DFT results

crystal & symmetry & system & theory & remark & volume [Å^3/atom] & expt. \\
\hline
Pt5Tl & Cmmm & - & BLYP & - & 17.9 & - \\
Bi3InS6 & R3m & - & PET-MAD-S 1.6+D3(BJ) (machine-learned potential) & - & 24.9 & - \\
Mg3Zn3S2Se2Te2 & C2 & - & r2SCAN+SOC & - & 25.3 & - \\
K2ZrTeO6 & Fm-3m & - & LDA+U & - & 12.6 & - \\
TaGa & P21/m & - & r2SCAN+SOC & - & 16.2 & - \\
A-type Y2O3 & P-3m1 & ε_biax = +1.6% in the (0001) plane & PET-MAD-S 1.6 (machine-learned potential) & - & 13.8 & unstrained Y2O3 (Ia-3): volume 14.89 Å³/atom (diffraction) \\
RbCrTe2 & R3m & - & PET-OMat-S (machine-learned potential) & - & 31.4 & - \\
SrMgZn2Ga & Imm2 & - & DFT-r2SCAN & - & 21.9 & - \\
K3TeF & Pm-3m & - & DFT-PBEsol & - & 28.5 & - \\
MgPtPd2 & P4/mmm & ε_biax = -1% in the (001) plane & DFT-PBEsol & - & 14.8 & - \\
LuH2Cl & R-3m & - & optPBE-vdW & - & 13.8 & - \\
Li2CdSiSe2STe & Cm & - & DFT-r2SCAN & - & 24.5 & - \\
In7P6Sb & R3m & - & r2SCAN+D4 & - & 26.7 & - \\
Ti2V2Mn & I4/mmm & - & DFT-PBEsol & - & 13.6 & - \\
Bi2S3 & R-3c & - & DFT-r2SCAN & - & 27.8 & Bi2S3 (Pnma): volume 25.11 Å³/atom (diffraction) \\
Sr2AuP & R-3m & - & PBEsol+D3(BJ) & - & 28.6 & - \\
In2Al5Sb4As3 & R3m & - & DFT-PBEsol & - & 27.9 & - \\
Ba2N2Br & C2/c & -0.8% uniaxial strain along [100] & PET-MAD-S 1.6 (machine-learned potential) & - & 25.2 & - \\
ZrMnPt & P4/nmm & - & DFT-r2SCAN & not the ground state & 17.8 & - \\
In5As4Sb & I-4 & - & DFT-PBEsol & - & 29.4 & - \\
TiPtSSe3 & Pm & - & r2SCAN+D3(BJ) & - & 20.9 & - \\
Cd2Be3S3Se2 & R3m & - & DFT-r2SCAN & - & 19.6 & - \\
BiSbIn2O6 & Pmn21 & +2% strain applied along the [001] axis & PET-OMat-S (machine-learned potential) & - & 14.2 & - \\
1T-PdSe2 & - & under 20 GPa pressure & DFT (LDA) & - & 16.1 & PdSe2 (Pbca) at ambient pressure: volume 21.20 Å³/atom (diffraction) \\
MgInGa4S8 & F-43m & -1% strain applied along the [111] axis & DFT-r2SCAN & - & 20.0 & - \\
Mg2SeI2 & P-3m1 & - & r2SCAN+D4 & - & 28.4 & - \\
CuSc2O & R3m & - & DFT-PBEsol & - & 14.2 & - \\
FrBiBr6 & R-3 & ε_biax = +2.25% in the (11-20) plane & PET-MAD-S 1.6 (machine-learned potential) & - & 36.3 & - \\
MgTe2 & Pnnm & - & PET-OMAD-S (machine-learned potential) & - & 29.5 & MgTe2 (Pa-3): volume 28.89 Å³/atom (diffraction) \\
MgLaNi4 & F-43m & - & PET-OMat-S (machine-learned potential) & - & 15.0 & - \\
Mg2La2Sb2N & I4/mmm & - & DFT-PBEsol & - & 23.4 & - \\
TaRuNiZn & F-43m & - & LAK & - & 14.4 & - \\